Simulation summary

crystal & space group & case & functional & remark & result & observed \\
\hline
rhombohedral La$_{2}$GeBr$_{2}$ & R$\bar{3}$m & - & PBE0@PBE & - & theoretical minimum direct band gap 1.498 eV & - \\
alpha-tungstia & P4/nmm & neutral vacancy on the W sublattice, supercell of 32 atoms & r²SCAN+rVV10 & - & theoretical largest spacing between adjacent energy levels near the Fermi level 1.617 eV; theoretical HOMO-LUMO energy gap ΔE$_{HL}$ 0.000 eV & undoped WO3 (P21/c): band gap 2.68 eV (bulk) \\
filled skutterudite LaOs$_{4}$P$_{12}$ & - & Sb substituting for P, 1 in every 24 substituted & MACE-MPA-0 (machine-learned potential) & - & energy of substitution 1.60 eV & - \\
triclinic YScTa$_{2}$O$_{8}$ & P1 & - & DFT-PBE & doubtful: it includes the strain energy of another functional's geometry & heat of formation -3.22 eV per atom & - \\
Cs2PdI6 & Fm-3m & neutral Cs vacancy, 36-atom cell & DFT-PBE & doubtful & net spin magnetic moment per cell 0.928 Bohr magnetons & - \\
tetragonal B$_{2}$AlN$_{3}$ & I$\bar{4}$m2 & - & SCAN & doubtful: it includes the strain energy of another functional's geometry & heat of formation -1.20 eV per atom & - \\
hexagonal lithium iodate & - & (10$\bar{1}$0) facet, d$_{slab}$ = 14.0 Å & DFT-PBEsol & - & ionization potential 6.48 eV & - \\
wurtzite AlN & P63mc & (10-10) surface, 10.7 Å film & HSE06@PBE & - & electron affinity (EA) 2.56 eV & AlN (wurtzite, P63mc): electron affinity 1.9 eV (298 K) \\
RuAl$_{2}$ & - & slab cut parallel to the (10$\bar{1}$0) plane, film thickness ~15 Å, {211}-oriented with respect to the parent cubic axes, Mg in place of the outermost Al & revPBE & - & work function φ 3.18 eV & - \\
MoP & P3m1 & S substituting for P, 1 in 18 & DFT-PBEsol & - & density of states N(E) averaged over approximately E$_{F}$ ± 0.4 eV 0.380 states/eV per atom & - \\
Mo4S3Se5 & P3m1 & neutral S interstitial, 36-atom cell, from the pure elements & rev-vdW-DF2 & - & formation energy E$_{f}$ 1.22 eV & - \\
HfTa2C3 & I4/mmm & (001) surface, 6.7 Å film & rev-vdW-DF2 & doubtful: it includes the strain energy of another functional's geometry & surface formation energy 1.99 J/m² & - \\
rhombohedral CdHgSeTe & R3m & (11$\bar{2}$0) facet, d$_{slab}$ = 9.1 Å & DFT-PBE & - & mean NN distance 2.699 angstrom; extent of the slab's atomic coordinates along the surface normal 7.680 angstrom; closest atom–atom distance 2.641 angstrom & - \\
tetragonal sodium tetrafluoroaurate(III) & I4/mcm & Sn substituting for Au, 1 in every 4 substituted & HSE06@PBE & doubtful & theoretical largest spacing between adjacent energy levels near the Fermi level 2.567 eV & - \\
monoclinic In$_{3}$AlGa$_{2}$N$_{6}$ & Cm & - & PBE+D3(BJ) & - & CBM effective mass 0.09 mₑ & - \\
rhombohedral Mg$_{2}$HfTiO$_{6}$ & R3m & - & MACE-MPA-0 (machine-learned potential) & - & frequency of the highest optical mode at Γ in the computed cell 836.8 1/cm & - \\
alpha-quartz germanium(IV) oxide & P3$_{1}$21 & (0001) facet, d$_{slab}$ = 5.8 Å & DFT (r2SCAN) & doubtful: it includes the strain energy of another functional's geometry & surface formation energy 1.86 J/m² & - \\
PdSn$_{4}$ & - & slab cut parallel to the (110) plane, thickness ≈ 8 Å & DFT-PBEsol & doubtful & density of states N(E) averaged over approximately E$_{F}$ ± 0.2 eV 0.470 states/eV per atom & - \\
Ga$_{2}$AlNP$_{2}$ & - & slab cut parallel to the (010) plane, around 7 Å in thickness, indices relative to the ordered structure's axes & HSE06@PBE & - & theoretical VBM–CBM gap 2.55 eV & - \\
B2 CoFe & - & - & DFT-PBE & - & net magnetization 2.27 μB/atom & saturation moment per atom 2.4 μB (nearly complete atomic order) \\
Hf3ZrS8 & P2/m & sheet, 1 layer & PET-OMat-S+D3(BJ) (machine-learned potential) & - & heat of formation -1.60 eV per atom & - \\
NaGe3P3 & Pmc21 & S substituting for P (site 1 of 3), 1 in 12 & DFT-PBEsol & - & theoretical largest spacing between adjacent energy levels near the Fermi level 0.956 eV; theoretical HOMO-LUMO energy gap ΔE$_{HL}$ 0.000 eV & undoped NaGe3P3 (Pmc21): optical gap 2.06 eV (at an unstated temperature, by diffuse reflectance) \\
trigonal MgZnSe$_{2}$ & P3m1 & (11$\bar{2}$0) facet, d$_{slab}$ = 8.2 Å & DFT-PBEsol & - & mean NN distance 2.434 angstrom; extent of the slab's atomic coordinates along the surface normal 6.694 angstrom; closest atom–atom distance 2.366 angstrom & - \\
tetragonal MoCrAl & I4mm & (1 1 0) facet, d$_{slab}$ = 4.4 Å & PW91 & doubtful & work function φ 4.55 eV & - \\